DFT results

Calculations on Te$_2$As$_2$S (space group #166) (at 2 GPa) with HSE06+D3(BJ) yield a calculated bandgap energy of 0.7 eV.

With B1WC, we obtain for PrTeF (space group #129) a calculated bandgap energy of 1.0 eV.

With DFT (r2SCAN), we obtain for ZnCa$_2$O$_3$ (space group #164) a calculated bandgap energy of 3.8 eV.

With rVV10, we obtain for Hf2SnS4Se2 (space group Cm) (remark: doubtful: the gap is so narrow that the bands may be crossed or inverted) a calculated bandgap energy of 0.1 eV.

Calculations on Mg$_2$SSe (space group #156) with MVS yield a calculated bandgap energy of 4.1 eV.

Calculations on AlIn$_3$P$_3$As (space group #38) with DSH yield a calculated bandgap energy of 1.8 eV.

With hybrid DFT (HSE06), we obtain for Cd2SSe (space group Cm) a calculated bandgap energy of 1.8 eV.

Calculations on Ga$_2$SeTe$_2$ (space group #9) (-1.5% biaxial strain in the (010) plane, other dimensions held) with hybrid DFT (HSE06) yield a calculated bandgap energy of 1.9 eV. Experiment gives unstrained Ga2SeTe2 (defect zincblende, vacancies without long-range order, F-43m) a band gap of 1.27 eV (optical transmission and reflectance).